At the r2SCAN+rVV10 level, As3CuSn2 [Cc] (remark: without LO-TO splitting) shows an ω_max(Γ) of 241 cm^-1. According to r2SCAN+U, CoO14S2Tb2Te2 [P-1] (remark: without LO-TO splitting) has an ω_max(Γ) of 1162 cm^-1. At the DFT-r2SCAN level, ordered BeTe0.75Se0.25 [P-4m2] (remark: without LO-TO splitting) shows an ω_max(Γ) of 552 cm^-1. According to r2SCAN+rVV10, H4N2TeZn [P21] (remark: without LO-TO splitting) has an ω_max(Γ) of 3431 cm^-1. According to DFT-r2SCAN, BiCa2LaO6 [P21/c] (remark: has imaginary modes; without LO-TO splitting) has an ω_max(Γ) of 627 cm^-1. According to r2SCAN+U, BaCCoF2O3 [P63] (remark: without LO-TO splitting) has an ω_max(Γ) of 1462 cm^-1. At the r2SCAN+rVV10 level, Br3CsCu2 [Cmcm] (remark: has imaginary modes; without LO-TO splitting) shows an ω_max(Γ) of 191 cm^-1. According to DFT-r2SCAN, Ba2CuO6W [I4/mmm] (remark: without LO-TO splitting) has an ω_max(Γ) of 820 cm^-1. Measurements on Ba2CuO6W (I4/m) find a highest zone-centre phonon of 836.5 cm⁻¹ (polycrystal, 295 K, Raman). At the r2SCAN+rVV10 level, Mg2Al2Te2S3 [P-3m1] (remark: without LO-TO splitting) shows an ω_max(Γ) of 570 cm^-1. At the DFT-r2SCAN level, F5ScSn [C2/c] (remark: has imaginary modes; without LO-TO splitting) shows an ω_max(Γ) of 569 cm^-1. At the r2SCAN+rVV10 level, AgSe4Sr2Y [P2/m] (remark: without LO-TO splitting) shows an ω_max(Γ) of 198 cm^-1. According to r2SCAN+U, AgC2FeO6 [R-3] (remark: without LO-TO splitting) has an ω_max(Γ) of 1392 cm^-1. According to r2SCAN+U, Bi2NiO6Y [R3] (remark: without LO-TO splitting) has an ω_max(Γ) of 562 cm^-1. At the r2SCAN+rVV10 level, ordered CrTeBr0.5Cl0.5 [Pmm2] (remark: without LO-TO splitting) shows an ω_max(Γ) of 301 cm^-1. At the DFT-r2SCAN level, CaCuMg14O16 [Pmmm] (remark: without LO-TO splitting) shows an ω_max(Γ) of 657 cm^-1. At the r2SCAN+rVV10 level, C16H10CdCl2N10S2 [P-1] (remark: without LO-TO splitting) shows an ω_max(Γ) of 3275 cm^-1. At the DFT-r2SCAN level, ordered AlAs0.5P0.5 [I-42d] (remark: without LO-TO splitting) shows an ω_max(Γ) of 426 cm^-1. According to r2SCAN+U+rVV10, NiBr2 (nickel dibromide) [R-3m] (remark: without LO-TO splitting) has an ω_max(Γ) of 227 cm^-1. According to r2SCAN+rVV10, Cs2CuNbSe4 [Fddd] (remark: without LO-TO splitting) has an ω_max(Γ) of 326 cm^-1. According to r2SCAN+U, LaMoO4 [I41/a] (remark: without LO-TO splitting) has an ω_max(Γ) of 814 cm^-1. At the DFT-r2SCAN level, BiO7Y3 [Cmcm] (remark: without LO-TO splitting) shows an ω_max(Γ) of 720 cm^-1. According to r2SCAN+U+rVV10, Mn3O10Zn [P1] (remark: without LO-TO splitting) has an ω_max(Γ) of 1602 cm^-1. At the DFT-r2SCAN level, BiTiNbO6 [P1] (remark: without LO-TO splitting) shows an ω_max(Γ) of 853 cm^-1. According to r2SCAN+U, TiNbO4 [C2/m] (remark: without LO-TO splitting) has an ω_max(Γ) of 823 cm^-1.